Computed values

Formula & Space group & Case & lab value & Theory & Remark & V/N [Å³ per atom] \\
\hline
Ru2Pt & P-3m1 & - & - & SevenNet-l3i5 (machine-learned potential) & - & 15 \\
HfWO$_{5}$ & #107 & - & - & CHGNet 0.3.0 (machine-learned potential) & - & 20 \\
Zr$_{4}$CN$_{3}$ & #166 & - & - & DFT (PBEsol) & - & 12 \\
SrEu & #65 & - & - & r2SCAN meta-GGA & - & 50 \\
scandium aluminate (ScAlO$_{3}$) & #161 & uniaxial strain ε = +3.6% along [11-20] & unstrained ScAlO3 (Pnma): volume 9.30 Å³/atom (diffraction) & rigid-ion Morse (force field) & - & 10 \\
C40 tantalum disilicide & #180 & - & volume 14.47 Å³/atom (diffraction) & MACE-MPA-0 (machine-learned potential) & - & 14 \\
Nb$_{4}$S$_{5}$Se$_{3}$ & #156 & - & - & GFN1-xTB (tight binding) & - & 16 \\
K$_{2}$TaNbO$_{6}$ & #6 & under biaxial strain of -0.75% in the (001) plane & - & r2SCAN meta-GGA & - & 13 \\
SiGe & #156 & - & - & DFT (PBE) & - & 22 \\
rock-salt titanium nitride & #225 & uniaxial strain ε = +1% along [110] & unstrained TiN (Fm-3m): volume 9.51 Å³/atom (diffraction) & MEAM (force field) & - & 10 \\
TaGe2Sb & R3m & - & - & DFT (PBEsol) & - & 20 \\
HgCdSTe & #156 & uniaxial strain ε = +1.5% along [11-20] & - & Stillinger-Weber (force field) & - & 29 \\
Zr$_{3}$VC$_{4}$ & #221 & under biaxial strain of +2% in the (110) plane & - & DFT (PBEsol) & - & 12 \\
alpha-bismuth & - & - & volume 35.38 Å³/atom (diffraction) & DFT-LDA & - & 34 \\
AgInSeS & I212121 & +2% biaxial strain in the (010) plane & - & PET-MAD-S 1.6+D3(BJ) (machine-learned potential) & - & 26 \\
L10 CoNi & - & under 15 GPa pressure & - & SevenNet-0 (machine-learned potential) & - & 10 \\
Mn4ZnO8 & C2/m & +0.8% biaxial strain in the (001) plane & - & DFT (PBE) & - & 11 \\
iron platinum (FePt) & #221 & - & FePt (P4/mmm): volume 13.80 Å³/atom (diffraction) & MACE-MPA-0 (machine-learned potential) & not the ground state & 14 \\
Cd$_{2}$HgSTe$_{2}$ & #156 & - & - & PET-MAD-S 1.6 (machine-learned potential) & - & 32 \\
KLaZr2O6 & P4/mmm & at 2.5 GPa & - & DFT (PBEsol) & - & 14 \\
B2 AgCd & - & - & volume 18.46 Å³/atom (diffraction) & PBEsol+D3(BJ) & - & 17 \\
molybdenum sulfide selenide (MoSeS) & #164 & under biaxial strain of +1.2% in the (0001) plane & - & GFN1-xTB (tight binding) & doubtful: it relaxed to a cell whose proportions differ from the given one's by over 8% & 20 \\
GeSnSi$_{4}$N$_{8}$ & #1 & - & - & GFN1-xTB (tight binding) & - & 11 \\
PdNiSi$_{2}$ & #31 & - & - & vdW-DF & - & 15 \\
FeRu & #123 & - & - & RPBE & doubtful & 12 \\
TiAl$_{2}$NbCo$_{8}$ & #156 & - & - & PET-OMat-S (machine-learned potential) & - & 12 \\
perovskite RbFeF$_{3}$ & - & - & - & DFT (PBEsol) & not the ground state & 14 \\
WMo$_{3}$Se$_{3}$S$_{3}$Te$_{2}$ & #6 & under biaxial strain of +3% in the (001) plane & - & PBE+D3(BJ) & - & 21 \\
NiAs-type AlAs & P63/mmc & - & AlAs (F-43m): volume 22.67 Å³/atom (diffraction) & r2SCAN meta-GGA & - & 18 \\
MoGe$_{3}$ & #223 & - & - & SCAN & - & 16 \\
WGeSi & #8 & uniaxial strain ε = +1% along [010] & - & DFT (PBEsol) & - & 14 \\
BiAlO$_{3}$ & #74 & - & - & r2SCAN meta-GGA & - & 11 \\